When cubic Laves phase HfW2 is calculated with optB88-vdW, the mean atomic volume is 18.3 Å^3/atom. In experiments on it, the volume is 18.23 Å³/atom (diffraction).
We ran WC on Sr2Mg2ZnHg3Si4 (Cm) and found that its mean atomic volume is 21.3 Å^3/atom.
When tetragonal LaSb2 (P4/nmm, no. 129) is calculated with MACE-MPA-0 (machine-learned potential), the mean atomic volume is 31.0 Å^3/atom.
When orthorhombic ordered Zn0.75Mg0.25S (Cmmm, no. 65) is calculated with r²SCAN, the mean atomic volume is 16.5 Å^3/atom.
We ran LDA on rhombohedral ordered In0.5Ga0.5S0.5Se0.5 (R3m, no. 160) and found that its mean atomic volume is 24.2 Å^3/atom.
We ran HSE06 on hexagonal NbC (P-6m2, no. 187) and found that its mean atomic volume is 11.4 Å^3/atom. In experiments on NbC (Fm-3m), the volume is 11.16 Å³/atom (diffraction).
When Sc6MgZnO2 (Fm-3m) (-0.8% biaxial strain in the (110) plane) is calculated with HSEsol, the mean atomic volume is 16.5 Å^3/atom.
We ran r2SCAN+D4 on Kr (P63/mmc) and found that its mean atomic volume is 46.8 Å^3/atom.
We ran HSE06 on orthorhombic Ge4SPoTe2 (Fmm2, no. 42) (+1.6% equibiaxial strain in (001)) and found that its mean atomic volume is 27.5 Å^3/atom.
We ran CHGNet 0.3.0 (machine-learned potential) on orthorhombic MnFe3Co2Ni2 (Amm2, no. 38) (at 15 GPa) and found that its mean atomic volume is 9.9 Å^3/atom.
We ran MACE-MPA-0 (machine-learned potential) on monoclinic Cu3Fe2Co (Pm, no. 6) (at 6 GPa) (remark: doubtful) and found that its mean atomic volume is 11.3 Å^3/atom.
When tetragonal Cs4RbAgO2Se (P4/mmm, no. 123) is calculated with PBEsol, the mean atomic volume is 35.2 Å^3/atom.
We ran LDA on ScInS2 (R-3m) and found that its mean atomic volume is 20.7 Å^3/atom.
We ran MACE-MPA-0 (machine-learned potential) on tetragonal HfIr2NiGe2 (P-4m2, no. 115) and found that its mean atomic volume is 15.9 Å^3/atom.
When monoclinic La4BiSbSe2 (P2/m, no. 10) is calculated with HISS, the mean atomic volume is 31.9 Å^3/atom.
When MgGaSiN3 (Cc) (-1% biaxial strain in the (001) plane) is calculated with HSE06, the mean atomic volume is 10.7 Å^3/atom.
We ran HSE06 on orthorhombic ordered Cs0.75Na0.25Te (Immm, no. 71) and found that its mean atomic volume is 49.8 Å^3/atom.
When tetragonal Ti4CoCu8Al3 (P4/mmm, no. 123) (at 8 GPa) is calculated with SevenNet-l3i5 (machine-learned potential), the mean atomic volume is 13.0 Å^3/atom.
We ran mBEEF on MoIrCu4 (F-43m) and found that its mean atomic volume is 12.1 Å^3/atom.
We ran PBEsol on tetragonal YGe2TaO8 (I-4m2, no. 119) (+4.5% uniaxial deformation along [001]) and found that its mean atomic volume is 12.1 Å^3/atom.
When tetragonal ordered Cs0.5K0.5InPb (P4mm, no. 99) is calculated with PET-MAD-S 1.6 (machine-learned potential), the mean atomic volume is 38.0 Å^3/atom.
We ran PBEsol on orthorhombic Sc2CuS (Cmcm, no. 63) and found that its mean atomic volume is 17.3 Å^3/atom.
When MnP-type VS (-0.8% uniaxial deformation along [100]) is calculated with PBEsol, the mean atomic volume is 13.0 Å^3/atom. Measurements on unstrained VS (Pnma) find a volume of 14.11 Å³/atom (diffraction).
When trigonal InAl2N2As (P3m1, no. 156) is calculated with PET-OMAD-S (machine-learned potential), the mean atomic volume is 14.9 Å^3/atom.